Calculated properties

* buetschliite (K₂Ca(CO₃)₂): r2SCAN meta-GGA theoretical energy band gap 5.13 eV
* zirconium silicide (ZrSi₂) (space group #63): HSEsol bulk modulus K 143 GPa
* rutile GeO2 (space group P42/mnm): r2SCAN0 elastic stiffness coefficient c33 654 GPa, elastic stiffness coefficient c44 175 GPa, elastic stiffness coefficient c66 285 GPa; vs experiment: C33 = 599.4 GPa (rutile structure, 298 K), C44 = 161.5 GPa (single crystal, ultrasonics), C66 = 258.4 GPa (rutile structure, 298 K)
* Cs₂SnP₂Se₆ (space group #14): DFT (PBE) enthalpy of formation -0.62 eV/atom
* hexagonal La₂O₂S: r2SCAN meta-GGA length of lattice vector a 4.058 Å, length of lattice vector c 6.959 Å; vs experiment: a = 4.04, c = 6.89 Å (Ce2O2S type)
* rhodochrosite (MnCO₃) (space group #167): vdW-DF-cx polycrystalline shear modulus G 45.0 GPa, Young's modulus of a randomly oriented polycrystal 118 GPa, isotropic Poisson's ratio 0.313, elastic stiffness coefficient c11 207 GPa, elastic stiffness coefficient c12 88.6 GPa, elastic stiffness coefficient c13 70.0 GPa; vs experiment: C11 = 224 GPa (Brillouin scattering), C12 = 93 GPa (Brillouin scattering), C13 = 76 GPa (Brillouin scattering)
* LuNi₂B₂C (space group #139): revPBE longitudinal acoustic velocity (vL) 5.77 km s⁻¹, shear wave velocity 2.95 km s⁻¹, characteristic Debye temperature Θ 440 K; vs experiment: Debye temperature = 360 K (calorimetric, specific heat)
* tungsten boride (WB₄) (space group #194): revPBE mean atomic volume 8.4 Å^3/atom
* Mg₃Al₂Si₃O₁₂ (space group #230): optB86b-vdW mean atomic volume 9.5 Å^3/atom; vs experiment: volume = 9.36 Å³/atom (30 K, diffraction)
* AlB2-type ZrB₂: RPBE bulk modulus K 230 GPa; vs experiment: bulk modulus = 218 GPa
* Pb₅S₂I₆ (space group #12): rev-vdW-DF2 length of lattice vector a 14.435 Å, lattice parameter b 4.455 Å, length of lattice vector c 14.693 Å, crystallographic angle β 98.00 degrees; vs experiment: a = 14.338, b = 4.437, c = 14.552 Å (single crystal, single-crystal X-ray diffraction, on the paper's own axes)
* cubic Laves phase LaAl₂: r2SCAN+D4 polycrystalline shear modulus G 49.4 GPa, Young's modulus of a randomly oriented polycrystal 121 GPa, isotropic Poisson's ratio 0.220, elastic stiffness coefficient c11 150 GPa, elastic stiffness coefficient c12 32.4 GPa, elastic stiffness coefficient c13 32.4 GPa; vs experiment: C11 = 144 GPa
* AlB2-type CrB₂ (space group #191): BLYP spin moment of chromium 1.37 μB; vs experiment: ordered moment = 0.5 μB (hexagonal C32 (AlB2-type), single crystal, for Cr, neutron scattering)
* ZrIr intermetallic (space group #221): HSE06 hybrid DFT length of lattice vector a 3.281 Å; vs experiment: a = 3.318 Å (B2)
* joegoldsteinite (MnCr₂S₄): PBE+U enthalpy of formation -0.89 eV/atom
* Zn₄Si₂O₇(OH)₂·H₂O (space group #44): rVV10 enthalpy of formation -1.80 eV/atom; vs experiment: formation enthalpy = -3865 kJ/mol for Zn4Si2H4O10 (298.15 K, melt solution calorimetry)